1. AgIn$_{5}$Se$_{8}$ in #111, temperature: 300: Boltzmann equation in the hybrid HSE06 mean lattice thermal conductivity at 300 K by the Boltzmann equation in HSE06 2.53 W/(m K), lattice thermal conductivity in its worst direction at 300 K by the Boltzmann equation in HSE06 1.47 W/(m K), ratio of the best direction's lattice thermal conductivity to the worst's at 300 K by the Boltzmann equation in HSE06 2.08, mean width of the phonons, as a share of their frequency, at 300 K by the Boltzmann equation in HSE06 1.92 %, share of the lattice thermal conductivity that is tunnelling between modes at 300 K by the Boltzmann equation in HSE06 4.04 %
2. ZnAlSbTe in #29, temperature: 300: Boltzmann equation in the hybrid HSE06 mean lattice thermal conductivity at 300 K by the Boltzmann equation in HSE06 11.06 W/(m K), lattice thermal conductivity in HSE06 at 300 K in the worst direction 9.93 W/(m K), ratio of the lattice thermal conductivity in HSE06 at 300 K in the best direction to that in the worst 1.26, mean width of the phonons, as a share of their frequency, in HSE06 at 300 K 0.8 %, share of the lattice thermal conductivity that is tunnelling between modes at 300 K by the Boltzmann equation in HSE06 0.71 %
3. scheelite-type CaMoO4 in I41/a, temperature: 300: Boltzmann equation in the hybrid HSE06 mean lattice thermal conductivity at 300 K by the Boltzmann equation in HSE06 2.89 W/(m K), lattice thermal conductivity in its worst direction at 300 K by the Boltzmann equation in HSE06 2.67 W/(m K), ratio of the best direction's lattice thermal conductivity to the worst's at 300 K by the Boltzmann equation in HSE06 1.12, mean width of the phonons, as a share of their frequency, at 300 K by the Boltzmann equation in HSE06 2.78 %, share of the lattice thermal conductivity that is tunnelling between modes at 300 K by the Boltzmann equation in HSE06 12.94 % [experiment: thermal conductivity = 0.04 W/(cm K) (scheelite, single crystal)]
4. inverse spinel nickel ferrite in #74, temperature: 300: Boltzmann equation in the hybrid HSE06 (remark: without scattering by spins) mean lattice thermal conductivity at 300 K by the Boltzmann equation in HSE06 27.51 W/(m K), lattice thermal conductivity in its worst direction at 300 K by the Boltzmann equation in HSE06 26.58 W/(m K), ratio of the best direction's lattice thermal conductivity to the worst's at 300 K by the Boltzmann equation in HSE06 1.07 [experiment: NiFe2O4 (Fd-3m): thermal conductivity = 12.3 W/(m K) (polycrystal, 93.3% dense, 300 K, laser flash diffusivity)]
5. CuIn$_{2}$AsTe$_{2}$ in #119, temperature: 300: Boltzmann equation in the hybrid HSE06 mean lattice thermal conductivity at 300 K by the Boltzmann equation in HSE06 8.04 W/(m K), lattice thermal conductivity in its worst direction at 300 K by the Boltzmann equation in HSE06 5.93 W/(m K), ratio of the best direction's lattice thermal conductivity to the worst's at 300 K by the Boltzmann equation in HSE06 1.53, mean width of the phonons, as a share of their frequency, at 300 K by the Boltzmann equation in HSE06 1.36 %
6. CuFeO$_{3}$ in #148, temperature: 300: Boltzmann equation in the hybrid HSE06 (remark: without scattering by spins) mean lattice thermal conductivity at 300 K by the Boltzmann equation in HSE06 14.81 W/(m K), lattice thermal conductivity in its worst direction at 300 K by the Boltzmann equation in HSE06 14.70 W/(m K), ratio of the best direction's lattice thermal conductivity to the worst's at 300 K by the Boltzmann equation in HSE06 1.02
7. ZrSnTe4 in Cmc21, temperature: 300: Boltzmann equation in the hybrid HSE06+D3 (remark: k-mesh untested) mean lattice thermal conductivity at 300 K by the Boltzmann equation in HSE06 3.16 W/(m K), lattice thermal conductivity in its worst direction at 300 K by the Boltzmann equation in HSE06 1.37 W/(m K), ratio of the best direction's lattice thermal conductivity to the worst's at 300 K by the Boltzmann equation in HSE06 4.24
8. MgSb2O6 in P-31m, temperature: 300: Boltzmann equation in the hybrid HSE06 mean lattice thermal conductivity at 300 K by the Boltzmann equation in HSE06 11.75 W/(m K), lattice thermal conductivity in HSE06 at 300 K in the worst direction 6.74 W/(m K), ratio of the lattice thermal conductivity in HSE06 at 300 K in the best direction to that in the worst 2.11, mean width of the phonons, as a share of their frequency, in HSE06 at 300 K 1.4 %, share of the lattice thermal conductivity that is tunnelling between modes at 300 K by the Boltzmann equation in HSE06 2.18 %
9. Cu2CdSnTe2Se2 in Fmm2, temperature: 300: Boltzmann equation in the hybrid HSE06 mean lattice thermal conductivity at 300 K by the Boltzmann equation in HSE06 3.92 W/(m K), lattice thermal conductivity in its worst direction at 300 K by the Boltzmann equation in HSE06 3.58 W/(m K), ratio of the best direction's lattice thermal conductivity to the worst's at 300 K by the Boltzmann equation in HSE06 1.17, mean width of the phonons, as a share of their frequency, at 300 K by the Boltzmann equation in HSE06 3.49 %, share of the lattice thermal conductivity that is tunnelling between modes at 300 K by the Boltzmann equation in HSE06 2.51 %
10. Ca$_{2}$Nb$_{2}$O$_{7}$ (calcium pyroniobate) in #2, temperature: 300: Boltzmann equation in the hybrid HSE06 mean lattice thermal conductivity at 300 K by the Boltzmann equation in HSE06 2.50 W/(m K), lattice thermal conductivity in its worst direction at 300 K by the Boltzmann equation in HSE06 1.97 W/(m K), ratio of the best direction's lattice thermal conductivity to the worst's at 300 K by the Boltzmann equation in HSE06 1.74, mean width of the phonons, as a share of their frequency, at 300 K by the Boltzmann equation in HSE06 3.59 %, share of the lattice thermal conductivity that is tunnelling between modes at 300 K by the Boltzmann equation in HSE06 23.18 %
11. PbAl$_{2}$O$_{4}$ (lead aluminate) in #40, temperature: 300: Boltzmann equation in the hybrid HSE06 mean lattice thermal conductivity at 300 K by the Boltzmann equation in HSE06 2.25 W/(m K), lattice thermal conductivity in its worst direction at 300 K by the Boltzmann equation in HSE06 1.90 W/(m K), ratio of the best direction's lattice thermal conductivity to the worst's at 300 K by the Boltzmann equation in HSE06 1.46, mean width of the phonons, as a share of their frequency, at 300 K by the Boltzmann equation in HSE06 3.01 %, share of the lattice thermal conductivity that is tunnelling between modes at 300 K by the Boltzmann equation in HSE06 17.02 %
12. Hg$_{4}$BeSe$_{5}$ in #82, temperature: 300: Boltzmann equation in the hybrid HSE06 mean lattice thermal conductivity at 300 K by the Boltzmann equation in HSE06 1.05 W/(m K), lattice thermal conductivity in its worst direction at 300 K by the Boltzmann equation in HSE06 0.97 W/(m K), ratio of the best direction's lattice thermal conductivity to the worst's at 300 K by the Boltzmann equation in HSE06 1.12, mean width of the phonons, as a share of their frequency, at 300 K by the Boltzmann equation in HSE06 6.25 %, share of the lattice thermal conductivity that is tunnelling between modes at 300 K by the Boltzmann equation in HSE06 10.66 %
13. ZnSc$_{2}$O$_{4}$ in #227, temperature: 300: Boltzmann equation in the hybrid HSE06 mean lattice thermal conductivity at 300 K by the Boltzmann equation in HSE06 15.17 W/(m K), lattice thermal conductivity in its worst direction at 300 K by the Boltzmann equation in HSE06 15.17 W/(m K), ratio of the best direction's lattice thermal conductivity to the worst's at 300 K by the Boltzmann equation in HSE06 1.00, mean width of the phonons, as a share of their frequency, at 300 K by the Boltzmann equation in HSE06 1.67 %, share of the lattice thermal conductivity that is tunnelling between modes at 300 K by the Boltzmann equation in HSE06 3.77 %
14. monticellite (calcium magnesium orthosilicate), temperature: 300: Boltzmann equation in the hybrid HSE06 mean lattice thermal conductivity at 300 K by the Boltzmann equation in HSE06 5.97 W/(m K), lattice thermal conductivity in its worst direction at 300 K by the Boltzmann equation in HSE06 4.42 W/(m K), ratio of the best direction's lattice thermal conductivity to the worst's at 300 K by the Boltzmann equation in HSE06 1.53, mean width of the phonons, as a share of their frequency, at 300 K by the Boltzmann equation in HSE06 1.74 %, share of the lattice thermal conductivity that is tunnelling between modes at 300 K by the Boltzmann equation in HSE06 7.35 % [experiment: thermal conductivity = 3.19 W/(m K) (monticellite, 298 K)]
15. CuMgV$_{2}$O$_{7}$ in #9, temperature: 300: Boltzmann equation in the hybrid HSE06 (remark: without scattering by spins) mean lattice thermal conductivity at 300 K by the Boltzmann equation in HSE06 2.12 W/(m K), lattice thermal conductivity in its worst direction at 300 K by the Boltzmann equation in HSE06 1.63 W/(m K), ratio of the best direction's lattice thermal conductivity to the worst's at 300 K by the Boltzmann equation in HSE06 1.61
16. Sr$_{3}$Sn$_{2}$O$_{7}$ in #36, temperature: 300: Boltzmann equation in the hybrid HSE06 mean lattice thermal conductivity at 300 K by the Boltzmann equation in HSE06 2.67 W/(m K), lattice thermal conductivity in its worst direction at 300 K by the Boltzmann equation in HSE06 2.31 W/(m K), ratio of the best direction's lattice thermal conductivity to the worst's at 300 K by the Boltzmann equation in HSE06 1.28, mean width of the phonons, as a share of their frequency, at 300 K by the Boltzmann equation in HSE06 3.68 %, share of the lattice thermal conductivity that is tunnelling between modes at 300 K by the Boltzmann equation in HSE06 21.22 %